Computed values

[r2SCAN+rVV10] DyZn5 in P6/mmm: bulk modulus = 97 GPa
[r²SCAN] HgSO4 in Pmn21: bulk modulus = 71 GPa
[r²SCAN] K3ScV2O8 in P-3m1: bulk modulus = 56 GPa
[r2SCAN+U] BaCuO2(O2) in P-1: bulk modulus = 48 GPa
[r2SCAN+rVV10] InTeS2 in R-3m: bulk modulus = 65 GPa
[r2SCAN+rVV10] Li2BaAu3 in P6/mmm: bulk modulus = 54 GPa
[r2SCAN+rVV10] TlNdTe2 in R-3m: bulk modulus = 34 GPa
[r²SCAN] LaGe3 in Cmcm: bulk modulus = 71 GPa
[r²SCAN] Ho3ONSe2 in C2/m: bulk modulus = 84 GPa
[r2SCAN+rVV10] NbP in I4_1md: bulk modulus = 199 GPa [experiment: bulk modulus = 207 GPa (synchrotron XRD in a diamond anvil cell)]
[r²SCAN] Sc2SiTe in R-3m: bulk modulus = 72 GPa
[r2SCAN+rVV10] Lu2Ni2Al in Immm: bulk modulus = 110 GPa
[r²SCAN] Sn7W8TcO32 in C2: bulk modulus = 68 GPa
[r²SCAN] ErNbO4 in C2/c: bulk modulus = 161 GPa
[r2SCAN+rVV10] CaMgPd in Pnma: bulk modulus = 56 GPa
[PBEsol] Ni8Pd3As4 in Fm-3m: bulk modulus = 203 GPa
[PBEsol] SrSn3 in R-3m: bulk modulus = 42 GPa
[r2SCAN+rVV10] PbBi2Se4 in R-3m: bulk modulus = 37 GPa
[r²SCAN] LiPd2Tl in I4/mmm: bulk modulus = 106 GPa
[r2SCAN+rVV10] Sc2CoAgSn2 in P21/m: bulk modulus = 92 GPa
[r²SCAN] Pd5Al in Pnma: bulk modulus = 178 GPa
[r²SCAN] LaNi3Ge2 in P6_3/mmc: bulk modulus = 126 GPa
[r2SCAN+rVV10] YPdSn in Pnma: bulk modulus = 104 GPa
[r²SCAN] Cu2HfSe3 in C2/m: bulk modulus = 54 GPa
[r²SCAN] Al35SbAs36 in P-3m1: bulk modulus = 92 GPa
[r²SCAN] Sc2VTe4 in Cm: bulk modulus = 47 GPa
[r²SCAN] KLiTe in P4/nmm: bulk modulus = 21 GPa
[r²SCAN] DyFeCo3Ga in P2/m: bulk modulus = 134 GPa
[r²SCAN] BaAuGa in P6_3/mmc: bulk modulus = 48 GPa
[r²SCAN] HfFe3 in P3m1: bulk modulus = 154 GPa
[r2SCAN+rVV10] Sc4AuGa3 in Pm: bulk modulus = 89 GPa
[r2SCAN+rVV10] TaCuGe2 in P4/nmm: bulk modulus = 165 GPa